Simulation summary

crystal & symmetry & case & method & cell volume per atom [A^3/atom] & expt. \\
\hline
PtSiCSn & P3m1 & - & rev-vdW-DF2 & 16.3 & - \\
ilmenite ZnSnO3 & - & +1% biaxial strain in the (10-10) plane & rigid-ion Morse (force field) & 11.4 & - \\
ordered PbZnS0.75Te1.25 & P3m1 & - & MACE-MPA-0 (machine-learned potential) & 33.3 & - \\
InFeNAs & P3m1 & - & DFT (LDA) & 15.2 & - \\
Ba2Hf2P3Br3 & P-6m2 & - & DFT-PBEsol & 26.3 & - \\
rock-salt SnSb & Fm-3m & - & PET-OMat-S (machine-learned potential) & 29.5 & volume = 28.79 Å³/atom (diffraction) \\
ZrSi5N8 & I-4 & - & GFN1-xTB (tight binding) & 11.0 & - \\
V & Im-3m & - & PET-OMat-S (machine-learned potential) & 13.4 & volume = 13.83 Å³/atom (298 K, diffraction) \\